trigonal NbSn2Se4Te2 (P3m1, #156) by DFT-LDA (remark: doubtful: it includes the strain energy of another functional's geometry) → formation energy from the elements -0.22 eV/atom
tetragonal UOsGa5 (P4/mmm, #123) by HSE06 hybrid DFT → net magnetization 0.00 μB per atom
trigonal AgCuBrI (P3m1, #156) by r2SCAN meta-GGA → volume per atom 28.6 Å^3/atom
hexagonal SiAs2O7 (P6_3/m, #176) by mTASK → computed Eg 5.29 eV
WMo2S6, isolated sheet, +1.5% in-plane biaxial strain by rev-vdW-DF2 → electron affinity χ 4.59 eV
monoclinic Sc2Ga2SnO8 (C2/m, #12) by r2SCAN meta-GGA → CBM effective mass 0.41 m0
hcp cadmium (P6_3/mmc, #194), at 4.5 GPa by DFT (PBEsol) → lowest optical phonon frequency at Γ (imaginary shown as negative) 51.73 1/cm
orthorhombic RuIr2Co (Pmmm, #47), FM configuration by MS0 → DOS near EF (about ±0.4 eV) 0.814 states/eV per atom, spin polarization around the Fermi energy 0.52 %, maximum site-projected spin moment 1.749 μB
rhombohedral Sc4Ir3 (R-3m, #166) by HSE06 hybrid DFT → formation energy from the elements -1.06 eV/atom
tetragonal TiMnAg6 (P4/mmm, #123), constrained to the TiMnPd6 lattice by BEEF-vdW → DOS near EF (about ±0.2 eV) 0.797 states/eV per atom, spin polarization around the Fermi energy -6.99 %, maximum site-projected spin moment 4.034 μB
tetragonal V3Se (I-42m, #121) by HSE06 hybrid DFT → DOS near EF (about ±0.4 eV) 0.563 states/eV per atom
orthorhombic Cs2K4I5Br (Amm2, #38), sheared by +3.6% between the [001] and [010] axes by HSE06 hybrid DFT → CBM effective mass 0.37 m0
rhombohedral K5H4F (R-3m, #166) by HSE06 hybrid DFT → computed minimum direct band gap 4.731 eV, median optical excitation energy 8.738 eV
tetragonal Cu2RhAl3 (P4/mmm, #123) by r2SCAN meta-GGA → DOS near EF (about ±0.2 eV) 0.338 states/eV per atom
tetragonal V4W (I4/m, #87) by HSE06 hybrid DFT → bulk modulus B 228 GPa
Ti3Ru2Ir (I4/mmm), I4/mmm order with 67% unlike pairs by rSCAN (remark: doubtful: it includes the strain energy of another functional's geometry) → formation energy from the elements -0.87 eV/atom
orthorhombic MgVO3 (Cmcm, #63), ε_biax = -2% in the (010) plane by MACE-MPA-0 (machine-learned potential) → strain energy 6.354 meV atom⁻¹, mean biaxial stress (tension positive) -3.502 GPa
monoclinic LaPt4CuGa2 (C2/m, #12) by DFT (PBEsol) (remark: doubtful: it relaxed to a cell whose proportions differ from the given one's by over 8%) → DOS near EF (about ±0.2 eV) 0.425 states/eV per atom
tetragonal BeAu2F4 (I-42m, #121) by OFR2 → volume per atom 14.1 Å^3/atom
orthorhombic LaTaN2O (Fmmm, #69), ε_biax = +1% in the (100) plane by HSE06 hybrid DFT → computed Eg 1.62 eV; vs expt.: unstrained LaTaN2O (alloy, C2/m): band gap 1.9 eV (optical measurement)
cubic AsTe (Fm-3m, #225), ε_[001] = +1%, uniaxial by OFR2 → computed Eg 0.00 eV
triclinic Fe4Co6MnPd5 (P-1, #2) by BEEF-vdW → DOS near EF (about ±0.4 eV) 1.005 states/eV per atom, spin polarization around the Fermi energy -62.99 %, maximum site-projected spin moment 3.420 μB
Al4AsSb3 (I-42m) by r2SCAN meta-GGA → formation energy from the elements -0.33 eV/atom
FePdCu2 (I-4m2), spins 120° spiral by DFT (PBEsol) → DOS near EF (about ±0.4 eV) 0.822 states/eV per atom, maximum site-projected spin moment 2.926 μB, relative energy ΔE (FM start = 0) 71.40 meV per Fe atom